First-principles data

- Cs2PbTe2 (space group #72), (001) plane strained biaxially by +1.2%: GW (G₀W₀@r2SCAN) calculated direct gap E_g,dir 2.612 eV
- HgS (space group #194): HSE06 calculated direct gap E_g,dir 0.408 eV [observed: HgS (red HgS, P3121): band gap 2.1 eV]
- C18H12N6NiS4 (space group P-1), at 4 GPa: HISS calculated direct gap E_g,dir 2.235 eV
- Cs2SiS3 (space group #12): BLYP calculated direct gap E_g,dir 3.037 eV
- galena (PbS) (space group #225), (110) plane strained biaxially by +1%: mBJ calculated direct gap E_g,dir 1.209 eV [observed: unstrained PbS (rocksalt, Fm-3m): smallest direct gap 0.41 eV (300 K)]
- S (space group #14): M05-2X calculated direct gap E_g,dir 6.111 eV
- Ba3V2O8 (space group R-3m), +2% biaxial strain in the (0001) plane, other dimensions held: HSE06 calculated direct gap E_g,dir 5.562 eV, mean biaxial stress (tension positive) 2.843 GPa [observed: unstrained Ba3V2O8 (R-3m): band gap 3.8 eV (powder, diffuse reflectance)]
- Ba6SiGeO2 (space group #121), [110] axis strained uniaxially by -1.5%: HSE06 calculated direct gap E_g,dir 0.313 eV